DFT results

r2SCAN predicts that CoFe2Ni (P-6m2) has a net moment of 2.0 μB per atom.
r2SCAN gives Fe5Pt3 (I-4m2) (at a pressure of 6 GPa) a net moment of 2.0 μB per atom.
r2SCAN-L gives Fe2MnSi (P4/mmm) (FM configuration) a net moment of 0.8 μB per atom. In the lab, Fe2MnSi (Fm-3m) shows a saturation moment per atom of 0.525 μB (magnetization).
PBEsol gives Co5Mn4 (I4/mmm) (uniaxial strain ε = +1.2% along [100]) a net moment of 1.9 μB per atom.